Computed values

crystal  symmetry  case  method  remark  result  experiment
Y₃SiN₄Br  P4̄3m, No. 215  +4.5% shear deformation between [110] and [001]  HSE06@PBE  -  computed minimum direct band gap 3.062 eV  -
In₂GaP₂Bi  P3m1, No. 156  biaxially strained by -0.5% in the (0001) plane  LDA  -  DOS near EF (about ±0.2 eV) 0.032 states/eV per atom; elastic strain energy 0.545 meV atom⁻¹; mean in-plane stress (negative in compression) -0.670 GPa  -
Sr₂CrGe₂O₈  P4bm, No. 100  -  r2SCAN  -  highest spin moment of any atom 2.040 Bohr magnetons  -
cobalt nickel silicide (Co₂NiSi₆)  I4/mmm, No. 139  +2% strain applied along the [100] axis  GFN1-xTB (tight binding)  -  elastic strain energy 1.954 meV atom⁻¹; uniaxial stress (+ tensile, − compressive) 2.307 GPa  -
Ga₃P₂N  -  2D sheet  HSE03  -  computed minimum direct band gap 2.061 eV  -
tungsten vanadium oxide (WVO₄)  P2₁/c, No. 14  ferromagnetic order  PBE  -  formation energy from the elements -2.11 eV atom⁻¹  -
wurtzite boron phosphide  P6₃mc, No. 186  -  PBE0  -  computed minimum direct band gap 4.389 eV  BP (F-43m): smallest direct gap 4.25 eV (film, photo- and electroreflectance)
Al₃B₃As₄P₂  Amm2, No. 38  -  PBE+D3(BJ)  doubtful: the gap is so narrow that the bands may be inverted  electron effective mass 0.54 mₑ  -
cadmium mercury sulfide (Cd₂HgS₃)  I4̄m2, No. 119  biaxially strained by -1% in the (001) plane  LDA  -  cell volume per atom 23.9 Å³/atom  -
ordered Hf₀.₅Zr₀.₅TiN  P2₁, No. 4  biaxially strained by -1.2% in the (010) plane  PBE  -  computed electronic band gap 0.00 eV  -
SnReSeTe3  P3m1  -  rev-vdW-DF2  -  cell volume per atom 27.1 Å³/atom  -
ordered Ba₀.₅Sr₀.₅HfO₃  Cmmm, No. 65  -  GW (G0W0 from PBE)  -  computed minimum direct band gap 5.379 eV  -
SnSi3C2Ge2  Pmm2  -  r2SCAN  -  formation energy from the elements 0.30 eV atom⁻¹  -
tetragonal lead titanate  P4mm, No. 99  uniaxially strained by +3.6% along [001], zero transverse strain  HSE06  -  computed electronic band gap 3.35 eV  -
ordered In₀.₅Ga₀.₅P  Cm, No. 8  -  GFN1-xTB (tight binding)  -  cell volume per atom 24.0 Å³/atom  -
ordered CdS₀.₅Se₀.₅  Cm, No. 8  -  Stillinger-Weber (force field)  -  cell volume per atom 26.2 Å³/atom  -